Crystal, Symmetry, System, Theory, Remark, Result, lab value
Mg2Cd2Zn3S7, Cm, -, r²SCAN, -, reciprocal of the direction-averaged inverse hole effective mass 0.526 m0, -
chalcopyrite AgInS2, I-42d, -, MGGAC, -, theoretical minimum direct band gap 1.294 eV, "band gap 1.87 eV (chalcopyrite, 300 K)"
CaAl2ZrO6, R32, -, SevenNet-l3i5+D3(BJ) (machine-learned potential), -, lowest zone-centre optic mode frequency (negative when imaginary) -183.3 cm⁻¹, -
Pt4YCa3, I4/mmm, +1.5% uniaxial strain along [001], GGA-PBEsol, -, "D(E) averaged from about 0.2 eV below to about 0.2 eV above EF 0.313 states/eV per atom; energy relative to the unstrained structure 1.270 meV atom⁻¹; uniaxial stress (+ tensile, − compressive) 1.306 GPa", -
Zn3Lu2Si, Fmmm, -, HISS, -, average volume per atom 18.6 Å³/atom, -
Pt6GeSi2, Fmmm, +0.8% biaxial strain in the (001) plane, GGA-PBEsol, -, average volume per atom 15.9 Å³/atom, -
CdVBr4, C2/m, spins 120° spiral, HSE06+D3(BJ), -, largest single-site spin moment (m_max) 2.672 μB; energy with respect to the calculation started from parallel spins 0.904 meV per V atom, -
CaLaAuSSe2, Cmcm, at 8 GPa, HSE06, -, theoretical minimum direct band gap 1.978 eV, -
Fe2NiPd, P4/nmm, -, r²SCAN, -, lowest zone-centre optic mode frequency (negative when imaginary) -54.94 cm⁻¹, -
TiAl2, I41/amd, +1% biaxial strain in the (001) plane, r²SCAN, -, average volume per atom 15.9 Å³/atom, unstrained TiAl2 (Cmmm): volume 16.09 Å³/atom (diffraction)
Nb, Im-3m, -, vdW-DF-C09, -, average volume per atom 17.6 Å³/atom, volume 18.56 Å³/atom (diffraction)
SnZnY, P63/mmc, -, GGA-PBEsol, -, E_form -0.66 eV atom⁻¹, -
MoTaCN, P3m1, P3m1 order with 19% unlike pairs, vdW-DF2, doubtful: it includes the strain energy of another functional's geometry, energy relative to the P3m1 ordering with 12% unlike pairs 6.511 meV atom⁻¹, -
PbIn2Cl2Br2, C2/m, -2.4% biaxial strain in the (001) plane, TPSS, -, theoretical VBM–CBM gap 1.78 eV, -
LuYH2O2S2, Pm, +2.4% biaxial strain in the (001) plane, GGA-PBEsol, -, theoretical VBM–CBM gap 2.63 eV, -
HgSrGeSe4, Ama2, -, GGA-PBEsol, -, average volume per atom 27.4 Å³/atom, "volume 27.61 Å³/atom (293 K, diffraction)"